Calculated properties

GLLB-SC gives a two-dimensional (2D) nanosheet of W2MoS5Se (+1% uniaxial strain along the shortest lattice vector, other dimensions fixed) a computed E_g of 2.3 eV.
PBE gives TiW (space group Pm-3m) an average volume per atom of 16 Å³/atom.
PBEsol predicts that C14 ScFe2 (space group P63/mmc) (ferromagnetic order) has an a of 4.823 Å, a lattice parameter c of 7.920 Å, a density of 6.522 g/cm3 and an average nearest-neighbor distance ⟨d_NN⟩ of 2.543 Å. When ScFe2 (P63/mmc) is measured, a = 4.974, c = 8.135 Å (300 K, powder XRD).
optB88-vdW predicts that Cs2CuInBr6 (space group P4/mmm) has an average volume per atom of 32 Å³/atom.
PBE0 gives ZnFeC2O6 (space group R-3) a net magnetization of 0.4 Bohr magnetons per atom.
r²SCAN gives ScAlNb2O8 (space group C222) (+1.2% isotropic strain within the (010) plane) an a of 5.535 Å, a length of lattice vector b of 9.691 Å, a lattice parameter c of 5.547 Å, a density of 4.306 g/cm3, an average nearest-neighbor distance ⟨d_NN⟩ of 1.966 Å and a minimum first-shell distance around Sc of 2.099 Å.
PBE+D3(BJ) gives LuGa2AlO6 (space group Cm) (remark: doubtful) an orientationally averaged effective hole mass (harmonic average) of 2.818 m_0.
PBE gives Ca2SbVO6 (space group P21/c) a density of 4.797 g/cm3, an average nearest-neighbor distance ⟨d_NN⟩ of 2.082 Å, an a of 7.899 Å, a length of lattice vector b of 5.476 Å, a lattice parameter c of 5.583 Å and an angle between the a and c axes of the conventional cell of 90.25 °.
PBEsol predicts that ZrNbSi2 (space group P21/m) has an average volume per atom of 16 Å³/atom.
r²SCAN predicts that HfZr2TiN4 (space group Pmm2) (+1% isotropic strain within the (001) plane) has a longest N bond length in the first coordination shell of 2.301 Å and a relative change in the (001) interplanar spacing of -0.530 %.
r²SCAN gives Ba3HfTi2O9 (space group Amm2) (uniaxially strained by -2.4% along [001]) an a of 12.13 Å, a length of lattice vector b of 5.810 Å, a lattice parameter c of 5.691 Å, a density of 6.874 g/cm3, an average nearest-neighbor distance ⟨d_NN⟩ of 2.106 Å and a minimum first-shell distance around Ti of 1.875 Å.
LAK predicts that fluorite-type cobalt disilicide has an average volume per atom of 13 Å³/atom. In experiments on it, the volume is 12.87 Å³/atom (diffraction).
PBEsol gives MnCoNi2 (space group Pmmm) (-2.4% isotropic strain within the (001) plane) (remark: not the ground state; doubtful) a minimum first-shell distance around Ni of 2.410 Å.
PBE predicts that silicon carbide (space group R-3m) (uniaxially strained by +1.6% along [11-20]) (remark: without LO-TO splitting) has a highest optical phonon frequency at Γ of 867 cm⁻¹. In experiments on unstrained SiC (3-layer polytype, F-43m), the highest zone-centre phonon is 795 cm⁻¹ (Raman).
PBE+D3 gives CdHgSe2 (space group P3m1) a min. optical phonon freq. at Γ (imag. as negative) of 17.27 cm⁻¹.
PBE gives cubic perovskite CsCdF3 (space group Pm-3m) an a of 4.559 Å, a density of 5.299 g/cm3, an average nearest-neighbor distance ⟨d_NN⟩ of 2.468 Å, a minimum first-shell distance around F of 2.279 Å and a longest F bond length in the first coordination shell of 2.279 Å. Experiment gives it a = 4.465 Å (295 K, X-ray diffraction) and a density of 5.639 g/cm³ (perovskite (cubic), 298 K, X-ray).